WMoSe4 in P-6m2, +2.4% biaxial strain in the (0001) plane / GLLB-SC / computed direct gap E_g,dir 1.326 eV; vs measured: unstrained WMoSe4 (alloy, P63/mmc): smallest direct gap 1.6 eV (80 K, reflectance)
ordered Sn0.5Ge0.5O in P4/nmm, -0.8% equibiaxial strain in (001) / DFT-LDA / computed direct gap E_g,dir 1.888 eV
rutile HfO2 in P42/mnm / HSE06@PBE / computed direct gap E_g,dir 5.733 eV; vs measured: HfO2 (phase not stated): smallest direct gap 5.9 eV
SrAl2HfO6 (strontium aluminum hafnium oxide) in R32, at 12 GPa / DFT (PBEsol) / computed direct gap E_g,dir 3.914 eV